Simulation summary

1. Li5SbO5 (C2/m, #12), +1.5% uniaxial deformation along [001]: GGA-PBEsol volume 9.8 Å³/atom; vs measured: unstrained Li5SbO5 (C2/m): volume 9.64 Å³/atom (diffraction)
2. C15 ScAl2 (Fd-3m, #227): r²SCAN volume 18.0 Å³/atom
3. Mn2NiNbO6 (R3, #146): GGA-PBEsol (remark: not the ground state) volume 10.3 Å³/atom
4. Ga2Al2P3As (Amm2, #38): GFN1-xTB (tight binding) volume 22.0 Å³/atom